formula	space group	case	functional	remark	result	experimental value
CsK2OsO4	I-4m2	substitutional rhenium on the osmium site, 1/4 substitution	PBEsol	-	maximum site-projected spin moment 0.425 μB	-
L12 TiAl3	Pm-3m	-	SCAN+rVV10	-	D(E) averaged from about 0.4 eV below to about 0.4 eV above EF 0.525 states/eV per atom	-
Cd3ZnSSe3	Pm	substitutional gold on the cadmium site (site 1 of 3), 1/12 substitution	r2SCAN	-	lattice parameter along the a axis 6.922 angstrom; unit-cell parameter b 4.116 angstrom; cell parameter along the c axis 7.306 angstrom; average distance from the dopant site to its 4 nearest neighbors 2.579 angstrom; per-atom volume change ΔV/V0 -1.032 %	-
YbPt2	Fd-3m	-	r2SCAN	-	lattice parameter along the a axis 7.618 angstrom	a = 7.381 Å (diffraction)
Mg2Zn3S5	Imm2	(100) surface, 7.7 Å film	PBEsol	-	conduction band minimum below the vacuum level 3.43 eV	-
NbV3Cr2Co2	I4mm	-	r²SCAN+rVV10	doubtful	E_f -0.04 eV atom⁻¹	-
Pb3Cd2S5	C2/m	neutral cadmium on the lead site (site 2 of 2), 30-atom host supercell	SCAN	-	computed widest band gap in the vicinity of the Fermi level 1.543 eV; computed energy separation between the highest filled and lowest empty states 1.543 eV	-
Bi4Se7S	Cm	-	HSE06+D3	-	atomic volume 27.5 Å^3/atom	-